Calculated properties

compound	symmetry	case	functional	remark	result	measured
rock-salt SrSe	Fm-3m	+2.4% uniaxial strain along [001], other dimensions held	GW (G₀W₀@PBE)	-	theoretical E$_{g}$^dir 4.133 eV	unstrained SrSe (NaCl structure, Fm-3m): smallest direct gap 4.47 eV (2 K, at X)
rhombohedral Ga$_{6}$InAs$_{7}$	R3m, no. 160	(11-20)-plane biaxial strain: -0.8%	DFT (PBEsol)	-	average volume per atom 23 Å^3/atom	-
monoclinic ordered Ta$_{0.5}$Nb$_{0.5}$C	Cm, no. 8	-	PET-MAD-S 1.6 (machine-learned potential)	-	formation enthalpy -0.7 eV atom⁻¹	-
orthorhombic ordered Si$_{0.5}$Ge$_{0.5}$	Pmna, no. 53	(001)-plane biaxial strain: -3%	DFT-LDA	-	strain energy per atom 19.60 meV per atom; mean in-plane normal stress in the tension-positive convention -5.066 GPa	-
hexagonal CoSi$_{2}$ (cobalt disilicide)	P6/mmm, no. 191	-	r2SCAN meta-GGA	doubtful: it includes the strain energy of another functional's geometry	formation enthalpy 0.5 eV atom⁻¹	CoSi2 (Fm-3m): formation enthalpy -24.6 kcal/mol (298 K)
cubic BaSnO3	Pm-3m	-	DFT (PBEsol)	-	average volume per atom 14 Å^3/atom	volume 13.87 Å³/atom (diffraction)
monoclinic Ba$_{8}$NBi$_{4}$F	C2/m, no. 12	-	AM05	-	theoretical energy band gap 0.8 eV	-
monoclinic Ga$_{2}$Cr$_{2}$BaO$_{7}$	C2/c, no. 15	-	PBE+U	-	average volume per atom 16 Å^3/atom	-
monoclinic AlGaS$_{3}$	Cm, no. 8	-	PBE+D3(BJ)	doubtful	hole conductivity effective mass (directional harmonic mean) 1.092 m_0	-
orthorhombic Zn$_{4}$CdSSe$_{4}$	Imm2, no. 44	+1.2% shear deformation between [001] and [100]	SevenNet-l3i5+D3(BJ) (machine-learned potential)	-	strain energy per atom 0.274 meV per atom; shear stress 0.316 GPa	-
cubic TiInF$_{4}$	P-43m, no. 215	-	DFT (PBE)	-	average volume per atom 23 Å^3/atom	-
monoclinic ordered Mg$_{0.5}$Zn$_{0.5}$S	Cm, no. 8	(001)-plane biaxial strain: +2.4%	HSE06@PBE	-	theoretical E$_{g}$^dir 3.639 eV	-
orthorhombic ZnSiO$_{3}$ (zinc metasilicate)	Ibam, no. 72	-	DFT (PBEsol)	-	formation enthalpy -2.2 eV atom⁻¹	ZnSiO3 (orthorhombic, Pbca): formation enthalpy -1232 kJ/mol
rhombohedral TaCuO$_{3}$	R-3c, no. 167	pressure: 4 GPa	DFT (PBE)	-	average volume per atom 11 Å^3/atom	-
orthorhombic Nb$_{2}$CrCN$_{2}$	Immm, no. 71	(001)-plane biaxial strain: +2.4%	DFT (PBEsol)	-	near-Fermi-level density of states (DOS, window half-width ≈ 0.2 eV) 0.531 states/eV per atom; spin polarisation in the vicinity of the Fermi level 15.59 %; maximum spin magnetic moment on a single atom 1.905 μ_B; strain energy per atom 20.48 meV per atom; mean in-plane normal stress in the tension-positive convention 13.24 GPa	-
CdF$_{2}$ (cadmium(II) fluoride)	-	ultrathin sheet, ε$_{biax}$ = +3% in plane	PW91	-	hole conductivity effective mass (directional harmonic mean) 3.735 m_0; strain energy per atom 13.03 meV per atom; average in-plane stress (tensile positive) 1.808 N/m	-
HfZr2TiO8	R-3m	-	MACE-MPA-0 (machine-learned potential)	-	average volume per atom 11 Å^3/atom	-
CaCu5-type Co$_{5}$La	-	-	CHGNet 0.3.0 (machine-learned potential)	-	average volume per atom 15 Å^3/atom	volume 14.96 Å³/atom (diffraction)
ordered InGa0.5Al0.5Se3	P-6m2	-	DFT (PBEsol)	without LO-TO splitting	ω$_{max}$(Γ) 353 cm⁻¹	-
HfGe2NbO8	C222	-	DFT (PBE)	-	near-Fermi-level density of states (DOS, window half-width ≈ 0.4 eV) 0.241 states/eV per atom	-
AlBP2	P-3m1	-	PET-OMAD-S (machine-learned potential)	doubtful: it includes the strain energy of another functional's geometry	formation enthalpy 0.1 eV atom⁻¹	-
monoclinic Zn$_{5}$HgS$_{4}$Se$_{2}$	Cm, no. 8	(001)-plane biaxial strain: +1.5%	r2SCAN meta-GGA	-	m$_{e}$* 0.15 m_0	-
rhombohedral Co$_{8}$NbTaTi$_{2}$	R3m, no. 160	pressure: 2.5 GPa	DFT (PBEsol)	-	average volume per atom 12 Å^3/atom	-
tetragonal MoZrN$_{2}$	P4/mmm, no. 123	-	MACE-MPA-0 (machine-learned potential)	-	average volume per atom 11 Å^3/atom	-